| Compound | Space group | Case | Theory | Remark | Result | expt. |
|---|---|---|---|---|---|---|
| CdPb₃SSeTe₂ | Cm | - | r2SCAN | without LO-TO splitting | ω_max(Γ) 227 cm-1 | - |
| ordered Ge₀.₂₅Si₀.₇₅O₂ | C2/m | - | r2SCAN | - | lowest q = 0 optical phonon frequency ν_opt (minus sign if imaginary) 215.4 cm-1; average lattice thermal conductivity at 300 K 43.63 W/mK; orientation-averaged phonon thermal conductivity at 300 K for isotopically pure material 45.42 W/mK | - |
| Cu₄HfTe₄ | I-42m | - | PET-OMAD-S (machine-learned potential) | - | polycrystalline shear modulus in the Voigt-Reuss-Hill approximation 26.12 GPa; VRH-averaged elastic modulus E 68.04 GPa; elastic stiffness constant C11 80.58 GPa; elastic stiffness constant C12 40.73 GPa; elastic stiffness constant C13 45.83 GPa; elastic stiffness constant C33 92.98 GPa | - |
| Hf2TaWC4 | I4/mmm | - | PBEsol | - | calculated Eg 0.0 eV | - |
| CaAl₂Te₄ | I422 | - | rev-vdW-DF2 | - | enthalpy of formation -0.8 eV per atom | - |
| ordered Ga₀.₄Al₀.₆N | I4/mmm | 6 GPa | HSE06 | - | calculated minimum direct band gap 4.499 eV | Ga0.4Al0.6N (alloy, P63mc): band gap = 5.0 eV (film, 10 K, band-edge photoluminescence peak) |
| NbPd6Sn | P4/mmm | - | r2SCAN | - | cell length a 3.964 angstrom; lattice parameter c 7.976 angstrom; crystal density 11.26 g/cm3; average distance from each atom to its closest neighbor 2.764 angstrom | - |
| V4CN | C2/m | - | PET-OMat-S (machine-learned potential) | without LO-TO splitting | ω_max(Γ) 714 cm-1 | - |
| Hf2ZnIn | P4/mmm | - | PET-MAD-S 1.6 (machine-learned potential) | - | volume per atom 19 Å3/atom | - |
| YLuAgO₂ | I4mm | - | MACE-MPA-0 (machine-learned potential) | - | elastic stiffness constant C44 19.09 GPa; Poisson's ratio νH in the Hill approximation 0.285; speed of sound (longitudinal, polycrystalline) 3.823 km/s; polycrystalline transverse sound velocity 2.095 km/s; θD from the mean sound velocity 265.1 K | - |
| CaMgAgY | F-43m | +3.6% uniaxial strain parallel to [110] | r2SCAN | - | crystal density 4.051 g/cm3; average distance from each atom to its closest neighbor 3.219 angstrom; d_min(Ag–first shell) 3.210 angstrom; maximum distance from Ag to its first-shell neighbors 3.320 angstrom; mean lateral strain ε_lat -0.874 % | - |
| LiIrTe₂ | R-3m | - | MACE-MPA-0 (machine-learned potential) | - | bulk modulus 44 GPa | - |
| MgAgSe₂O₆ | C2/m | - | PBEsol | - | volume per atom 15 Å3/atom | - |
| Ti2ZnGa | I4/mmm | - | LDA | - | volume per atom 14 Å3/atom | - |
| PdAgZn | I4mm | - | PBEsol | - | enthalpy of formation -0.3 eV per atom | - |
| ordered Ge₀.₆₂₅Si₀.₃₇₅ | Cm | biaxial ε∥ = +1%, (010) plane | r2SCAN | without LO-TO splitting | ω_max(Γ) 404 cm-1 | - |
| K₂Cd₂F₄BrCl | I4mm | - | r2SCAN | - | CBM effective mass 0.43 m_0 | - |
| MgZn₂O₃ | P3m1 | +3% equibiaxial strain in (0001), other strain components zero | PET-OMAD-S+D3(BJ) (machine-learned potential) | - | elastic strain energy 20.16 meV atom⁻¹; ⟨σ∥⟩ (tension positive) 8.718 GPa | - |
| Ba3SrLi3AgAs4 | Cm | - | PBEsol | doubtful | mean electronic dielectric constant ε∞ 10.48; polarization-averaged long-wavelength refractive index 3.237 | - |
| ZrNbAs | P4/nmm | - | PET-OMAD-S (machine-learned potential) | doubtful: the cell is unstable against strain in DFT | bulk modulus 148 GPa | - |
| HfIr₂Si₂ | I4/mmm | - | PBEsol | - | calculated Eg 0.0 eV | - |
| ordered Mg₀.₅Hg₀.₅O | Pmmn | - | HSEsol | - | calculated Eg 0.6 eV | - |
| LuCuGe | P6₃mc | - | r2SCAN | - | calculated Eg 0.0 eV | - |
| Na₃Sr₃P₂Sb | P-62m | - | PBEsol | - | lowest q = 0 optical phonon frequency ν_opt (minus sign if imaginary) 75.58 cm-1 | - |